First-principles data

Ca1 H1 Mn1 P1 [#186]
functional: PBEsol
remark: not the ground state
average volume per atom: 16 Å^3/atom

In2BiSb [P21/m], -0.75% biaxial strain in the (100) plane
functional: MACE-MPA-0 (machine-learned potential)
average volume per atom: 31 Å^3/atom

Al2 In1 N7 Sc4 [#166], external pressure of 4.5 GPa
functional: r2SCAN
average volume per atom: 11 Å^3/atom

Co4 Ga2 Mn1 V1 [#166], R-3m configuration, 100% heteroatomic pairs
functional: PBEsol
average volume per atom: 11 Å^3/atom

In2Br3I3 [P-6], at 3 GPa
functional: MACE-MPA-0+D3(BJ) (machine-learned potential)
average volume per atom: 30 Å^3/atom

N6 Sc8 Zr1 [#148]
functional: HSE12s
average volume per atom: 14 Å^3/atom

Cd1 Pb2 S5 Sn2 [#166], (0001)-plane biaxial strain: +1%
functional: HSE06
average volume per atom: 25 Å^3/atom

AgZn2GaSe4 [I-42m]
functional: PET-OMat-S (machine-learned potential)
average volume per atom: 25 Å^3/atom

Ce1 In3 Sc2 [#123]
functional: PBEsol+U
average volume per atom: 23 Å^3/atom

Au1 Ga2 [#64]
functional: PBEsol
average volume per atom: 19 Å^3/atom
experimental value: Au1 Ga2 (Fm-3m): volume = 18.57 Å³/atom (diffraction)

Cl3 Na1 [#166], +0.5% [1-100] uniaxial strain
functional: r2SCAN
remark: doubtful: the cells may differ in a second way, such as a distortion that only some of them made, so their differences needn't come from the stated change
average volume per atom: 29 Å^3/atom

FeTe [P63/mmc]
functional: AM05
average volume per atom: 17 Å^3/atom
experimental value: volume = 17.67 Å³/atom (diffraction)

C3 Si2 [#160], external pressure of 4 GPa
functional: GFN1-xTB (tight binding)
remark: doubtful: it relaxed to a cell whose proportions differ from the given one's by over 8%
average volume per atom: 10 Å^3/atom

GeSeTe [P3m1]
functional: optB88-vdW
average volume per atom: 26 Å^3/atom

Na1 Rb2 S9 Ta3 [#164]
functional: r2SCAN
average volume per atom: 23 Å^3/atom

Ge1 Mg1 O6 Zn4 [#143]
functional: PBEsol
average volume per atom: 13 Å^3/atom